First-principles data

NaAlSn2S6 [Fdd2] by DFT (r2SCAN) → atomic volume 26.9 Å3/atom
SrEuPI [C2/m] by DFT (r2SCAN) → atomic volume 33.5 Å3/atom
YH2BO4 [Fdd2] by hybrid DFT (HSE06) → atomic volume 8.3 Å3/atom
YNi3Si2 [P6/mmm] by DFT (r2SCAN) → atomic volume 13.7 Å3/atom
zinc selenite [Pnma] by DFT-PBE → atomic volume 12.1 Å3/atom [expt.: ZnSeO3 (Pbca): volume = 13.40 Å³/atom (diffraction)]
R-niobia by r2SCAN+rVV10 → atomic volume 13.9 Å3/atom [expt.: volume = 14.64 Å³/atom (diffraction)]
iron(III) chloride [Pnma] by r2SCAN+rVV10 → atomic volume 23.5 Å3/atom [expt.: FeCl3 (R-3): volume = 23.12 Å³/atom (diffraction)]
Ba2MnTcO6 [R-3m] by r2SCAN+U → atomic volume 13.3 Å3/atom
YCu5S4 [P2/c] by DFT-PBE → atomic volume 17.2 Å3/atom
arsenenic acid [P1] by DFT (r2SCAN) → atomic volume 12.0 Å3/atom
Ca2Sc3Ge2Si2 [P2_1/c] by DFT-PBE → atomic volume 21.6 Å3/atom
LiMg2InS4 [Pmn2_1] by r2SCAN+rVV10 → atomic volume 22.6 Å3/atom
Cs3SbF6 [R3] by DFT (r2SCAN) → atomic volume 23.6 Å3/atom
CaTi2O4 [I4_1/a] by r2SCAN+U → atomic volume 12.6 Å3/atom [expt.: CaTi2O4 (Cmcm): volume = 10.87 Å³/atom (diffraction)]
Ni7B2C [Cmc2_1] by DFT (r2SCAN) → atomic volume 8.9 Å3/atom
Li2PtSn [F-43m] by r2SCAN+rVV10 → atomic volume 15.5 Å3/atom
SmMgZn4 [F-43m] by DFT-PBE → atomic volume 18.6 Å3/atom
KMgAs [P4/nmm] by DFT (r2SCAN) → atomic volume 26.8 Å3/atom
lithium metatitanate [C2/m] by hybrid DFT (HSE06) → atomic volume 8.8 Å3/atom [expt.: Li2TiO3 (C2/c): volume = 8.86 Å³/atom (diffraction)]
LiMnPO4 [Pna21] by hybrid DFT (HSE06) → atomic volume 12.7 Å3/atom [expt.: LiMnPO4 (Pnma): volume = 10.81 Å³/atom (diffraction)]
BaPoF4 [I4/mcm] by DFT (r2SCAN) → atomic volume 19.9 Å3/atom
arsenic(III) iodide [R-3] by r2SCAN+rVV10 → atomic volume 37.7 Å3/atom [expt.: volume = 40.19 Å³/atom (diffraction)]
lanthanum dihydride [Pnma] by DFT-PBE → atomic volume 13.9 Å3/atom [expt.: LaH2 (Fm-3m): volume = 15.17 Å³/atom (diffraction)]
YTiCl7 [R3] by r2SCAN+D4 → atomic volume 27.5 Å3/atom